First-principles data

With B3LYP, we obtain for MnZnSc4Se8 (F-43m) a total magnetic moment per atom of 0.36 μ_B/atom.
Calculations on ZnCoS2 (P-4m2) (on the lattice of ZnCoSe2) with vdW-DF2 yield a calculated band gap E_g of 0.53 eV.
With r²SCAN, we obtain for UAsTe (P4/nmm) a heat of formation of -1.02 eV atom⁻¹.
Calculations on Co3GaAl2 (P4/mmm) with WC yield a DOS near E_F (about ±0.4 eV) of 0.546 states/eV per atom.
With r²SCAN+D3(BJ), we obtain for In5Ga3Te4Se4 (P3m1) a hole effective mass (harmonic mean over directions) of 0.183 m_e.
Calculations on vacancy-ordered double perovskite caesium hexachloroplatinate (Fm-3m) with PBEsol yield an ε_s of 5.6.
Calculations on In4P3As (R3m) with PBEsol (remark: doubtful: the gap is so narrow that the bands may be inverted) yield an electron effective mass m* of 0.02 m_e.
Calculations on AuBiOSe (P4/nmm) with PBEsol+D3(BJ) yield a DOS near E_F (about ±0.2 eV) of 0.099 states/eV per atom.
With PET-MAD-S 1.6+D3(BJ) (machine-learned potential), we obtain for Zr2SnS6 (P-3m1) (-1.2% biaxial strain in the (0001) plane) a mean atomic volume of 22.4 A^3/atom.
With PBEsol, we obtain for Ni3Bi (I4/mmm) a mean atomic volume of 13.4 A^3/atom.
Calculations on manganese dichloride (MnCl2) (P4/nbm) with r²SCAN yield an electron effective mass m* of 1.00 m_e.
With PBEsol+D3, we obtain for Li2BeSiTe4 (P1) (+3% biaxial strain in the (001) plane) (remark: doubtful) an electron effective mass m* of 0.57 m_e.
With r²SCAN, we obtain for Ga2Al2N3P (Cm) a heat of formation of -0.79 eV atom⁻¹.
Calculations on Na2AlGaTe4 (Pc) with GAM yield a calculated E_g^dir of 1.524 eV.
With r²SCAN, we obtain for BeHgGe2P4 (I-4) a mean atomic volume of 19.8 A^3/atom.
With BEEF-vdW, we obtain for Rb2NaMnH6 (P-3m1) a mean atomic volume of 18.1 A^3/atom.
Calculations on corundum-type Mg4Nb2O9 with HSE06 yield a heat of formation of -2.90 eV atom⁻¹. In experiments on Mg4Nb2O9 (P-3c1), the formation enthalpy is -4424 kJ/mol, or -3.057 eV/atom (powder, DSC heat of reaction of MgO with Nb2O5).
Calculations on In2H2FBr3 (P3m1) with r²SCAN+D3(BJ) yield a hole effective mass (harmonic mean over directions) of 2.099 m_e.
Calculations on Cu3Au-type VPt3 with SOGGA yield a DOS near E_F (about ±0.2 eV) of 1.052 states/eV per atom, a mean carrier speed at the Fermi energy of 2.524 10⁵ m/s, a spin polarization near E_F of 73.71 %, a polycrystalline shear modulus in the Voigt-Reuss-Hill approximation of 130.7 GPa, an aggregate Young's modulus Y (VRH) of 340.2 GPa and a c11 of 408.3 GPa.
Calculations on H4GeNBr3 (R3) with OFR2 yield a hole effective mass (harmonic mean over directions) of 0.460 m_e and a median optical transition energy of 6.065 eV.
With OFR2, we obtain for indium(II) selenide (InSe) (I4/mmm) (-0.5% (001) biaxial strain) a mean atomic volume of 24.2 A^3/atom.
Calculations on ScPt2Zn2 (P4/mmm) with MACE-MPA-0 (machine-learned potential) yield an incompressibility of 111 GPa.
Calculations on CaAg6Ga2 (P4/mmm) with PBEsol yield a heat of formation of -0.18 eV atom⁻¹.
Calculations on Ge4SeS3 (Pm) (Pm configuration, 50% heteroatomic pairs) with LDA (remark: doubtful: it includes the strain energy of another functional's geometry) yield an energy relative to the Cm ordering of -2.364 meV per atom.
With r²SCAN, we obtain for niobium(II) oxide (NbO) (P4/nmm) (cell parameters taken from VO) a DOS near E_F (about ±0.2 eV) of 0.334 states/eV per atom and a mean carrier speed at the Fermi energy of 7.351 10⁵ m/s.
With r²SCAN, we obtain for BaCuSeO6 (P312) (remark: doubtful) a heat of formation of -1.22 eV atom⁻¹.
Calculations on FePtAl2 (P4/mmm) with r²SCAN yield a θ_D from elastic constants of 452.5 K.
Calculations on NiFe3O6 (Cmmm) (-4.5% uniaxial strain along [001], other dimensions held) with HSE06 (remark: doubtful: the k-mesh, or the interpolation on it, may be too coarse) yield a total magnetic moment per atom of 0.54 μ_B/atom.
With PBEsol, we obtain for Mg3Hg2SeTe4 (R3m) (+1% (0001) biaxial strain) a mean atomic volume of 32.8 A^3/atom.
With PBEsol, we obtain for Cu5RuAl6 (Cmmm) a θ_D from elastic constants of 437.5 K.
With PET-OMat-S (machine-learned potential), we obtain for hcp nickel (P63/mmc) (under uniaxial strain of +3% in the [0001] direction, other dimensions fixed) a strain energy of 10.35 meV per atom and a longitudinal stress in uniaxial tension (+) or compression (−) of 9.829 GPa.
Calculations on Ca2Si3O8 (C2/m) (+1% biaxial strain in the (001) plane) with HSE06 yield a mean atomic volume of 10.5 A^3/atom.